| Compound | Symmetry | Case | Theory | Volume [Å³/atom] | measured |
|---|---|---|---|---|---|
| C1 Si7 | P-4m2, tetragonal | -3% uniaxial strain along [110] | GFN1-xTB (tight binding) | 18.6 | - |
| C8H6N2O2Te4 | P-1 | -3% biaxial strain in the (010) plane | r²SCAN+D3(BJ) | 14.0 | - |
| La2Ru3CoPb4 | P-4m2 | - | HSE06 hybrid DFT | 23.0 | - |
| ordered Sn₀.₅Ge₀.₅Si₂N₄ | Pm, monoclinic | - | PET-MAD-S 1.6+D3(BJ) (machine-learned potential) | 11.5 | - |
| Al5 Co4 Ru1 | P4/mmm, tetragonal | - | GGA-PBEsol | 11.7 | - |
| Ag6 Bi1 Ni3 Sn2 | P3m1, trigonal | - | SevenNet-l3i5 (machine-learned potential) | 18.1 | - |
| triclinic Sr₂MgMoO₆ | - | - | AM05 | 12.3 | volume 12.27 Å³/atom (diffraction) |
| Bi1 Cs1 Sr1 | P4/nmm, tetragonal | at 3 GPa | GGA-PBEsol | 41.7 | - |